First-principles data

Calculations on the Te_Se defect (site 2 of 2) in Y8GaP3Se4 in R-3m, No. 166 (substitution level 1/8) with PBEsol yield a density of states within about 0.4 eV of the Fermi level of 0.314 states/eV per atom.
Calculations on the neutral Si_i defect in Sc2Pt3CuSi4 in P-4m2, No. 115 (40 atoms/cell) with r²SCAN yield a density of states within about 0.4 eV of the Fermi level of 0.337 states/eV per atom.
With r²SCAN, we obtain for ThCr2Si2-type SrCo2Si2 in I4/mmm, No. 139 a density of states within about 0.4 eV of the Fermi level of 0.450 states/eV per atom.
Calculations on the CuSn2 (311) surface in Fm-3m, No. 225 (9.6 Å thick film) with r²SCAN yield a mean distance to the nearest neighbour of 2.673 Å, a distance between the film's outermost nuclei of 8.361 Å and a shortest distance between two atoms of 2.550 Å.
With SOGGA, we obtain for As substituting for Sb in Ca6NiSb2 in P-62m (1 in 12) (remark: doubtful: it includes the strain energy of another functional's geometry) a substitution energy of -0.1 eV.
With optB88-vdW+U+SOC, we obtain for Rb2MnF5 in P4/mmm, No. 123 (remark: not the ground state) a largest spin moment on one atom of 3.830 μB and a largest orbital moment on one atom, in size of 0.035 μB. As measured, it has an ordered moment of 3.3 μB (for Mn, give or take 0.1, by neutron diffraction, on a powder).
With PBEsol, we obtain for the PrAuAl (010) surface in Pnma, No. 62 (4.5 Å thick film) a theoretical band gap of 0.0 eV.
With AK13, we obtain for a neutral O vacancy (next to 1 Sn and 2 Zn) in Zn4HfSnO8 in P2/m (28-atom cell) a theoretical widest gap near the Fermi level of 2.344 eV and a theoretical gap between filled and empty levels of 2.344 eV.
Calculations on NpOs2Si2 in I4/mmm, No. 139 with LDA yield a density of states within about 0.4 eV of the Fermi level of 1.693 states/eV per atom, a spin polarisation near the Fermi level of 66.68 % and a largest spin moment on one atom of 3.222 μB.
Calculations on the Ti2MoSb (110) surface in P4/mmm, No. 123 (12.0 Å thick film) with r²SCAN+SOC yield a work function of 4.4 eV.
With PBEsol, we obtain for a neutral Ga vacancy in YPt4GaAl2 in R-3m (32-atom cell) a density of states within about 0.4 eV of the Fermi level of 0.340 states/eV per atom.
With PBEsol, we obtain for the CaYIr (110) surface in F-43m, No. 216 (11.9 Å thick film) a surface energy of 1.0 J/m².
With vdW-DF3-opt2, we obtain for the Si_Ga defect in Sc2Pt2Ga in Immm, No. 71 (substitution level 1/6) a density of states within about 0.4 eV of the Fermi level of 0.685 states/eV per atom.
Calculations on Mg substituting for Ni in Y2CoNiO6 in R-3 (1 in 4) with PBEsol (remark: doubtful) yield a substitution energy of -3.8 eV.
Calculations on the (100) surface of FePd3Cu in Cmcm (7.8 Å film) with r²SCAN+rVV10 (remark: doubtful) yield a density of states within about 0.2 eV of the Fermi level of 0.552 states/eV per atom and a spin polarisation near the Fermi level of -42.92 %.
Calculations on the Sc_Zn defect in kesterite Cu2ZnGeTe4 (substitution level 1/4) with r²SCAN yield a lattice constant a of 6.066 Å, a lattice constant c of 12.10 Å, a mean distance from the doped site to its 4 nearest neighbours of 2.788 Å and a change in volume per atom of 2.296 %.
Calculations on VMo2CrN4 in P3m1, No. 156 with MACE-MPA-0 (machine-learned potential) yield an elastic constant C44 of 150.1 GPa, a Poisson's ratio (Hill average) of 0.303, a longitudinal speed of sound in a polycrystal of 8.581 km/s, a transverse speed of sound in a polycrystal of 4.564 km/s and an elastic Debye temperature of 721.2 K.
Calculations on the (100) surface of LaNiRuGe2 in I-4m2 (10.2 Å film) with HISS (remark: doubtful: it includes the strain energy of another functional's geometry) yield a surface energy of 1.6 J/m².
Calculations on HoSF in P4/nmm, No. 129 with PBEsol+SOC yield a net moment of 1.3 μB per atom.
Calculations on the Ti3Cu2Ga (110) surface in P4/mmm, No. 123 (7.9 Å thick film) with HSE12s yield a theoretical band gap of 0.0 eV.
Calculations on the Al_Ti defect in ZrTiSeTe3 in Pm, No. 6 (substitution level 1/4) with HSE06+D3(BJ) (remark: doubtful: it includes the strain energy of another functional's geometry) yield a substitution energy of 1.7 eV.
Calculations on cobalt antimony sulfide in P2_1/c, No. 14 with r²SCAN yield a mean distance from S to its 4 nearest neighbours of 2.354 Å.
With PBEsol, we obtain for molybdenum triboride in R-3m, No. 166 a density of states within about 0.4 eV of the Fermi level of 0.115 states/eV per atom.
Calculations on the neutral Cu_i defect in K3InCl6 in R-3, No. 148 (30 atoms/cell) with DD-RSH-CAM yield a theoretical gap between filled and empty levels of 3.270 eV, a net spin moment of the cell of 1 μB and a largest spin moment on one atom of 0.270 μB.
With r²SCAN, we obtain for the Sb_Ge defect in chalcopyrite cadmium germanium arsenide (substitution level 1/10) a lattice constant a of 6.005 Å, a lattice constant c of 11.44 Å, a mean distance from the doped site to its 4 nearest neighbours of 2.663 Å and a change in volume per atom of 2.044 %.
With HSE06, we obtain for the PtNi2Si4 (11-20) surface in R-3m, No. 166 (7.3 Å thick film) a theoretical band gap of 0.0 eV.
Calculations on the neutral V_S defect in Mo2SSe2Te in P3m1, No. 156 (24 atoms/cell) with HSE06 yield a theoretical widest gap near the Fermi level of 0.293 eV and a theoretical gap between filled and empty levels of 0.293 eV.
With HSE06, we obtain for the InAl2C (10-10) surface in P6_3/mmc, No. 194 (10.8 Å thick film) (remark: doubtful: it includes the strain energy of another functional's geometry) a surface energy of 1.4 J/m².
Calculations on the Ge_P defect in low-temperature monoclinic bismuth(III) phosphate (substitution level 1/4) with PBEsol (remark: doubtful: the moment doesn't fit the electron count, so bands are partly filled on this k-mesh) yield a net spin moment of the cell of 0.848 μB and a largest spin moment on one atom of 0.129 μB.
Calculations on the Ta3Mo5 (100) surface in I4/mmm, No. 139 (9.0 Å thick film) with r²SCAN yield a density of states within about 0.2 eV of the Fermi level of 0.733 states/eV per atom.
With HLE17, we obtain for ZrTaIr2 in P4/mmm, No. 123 a density of states within about 0.2 eV of the Fermi level of 0.849 states/eV per atom and a mean Fermi velocity of 3.693 10⁵ m/s.
With r²SCAN0, we obtain for the Ga_Si defect in bismuth metasilicate in Cmc2_1, No. 36 (substitution level 1/4) (remark: doubtful: the cell isn't fully relaxed) a theoretical widest gap near the Fermi level of 2.925 eV, a theoretical gap between filled and empty levels of 2.150 eV, a net spin moment of the cell of 1 μB and a largest spin moment on one atom of 0.211 μB.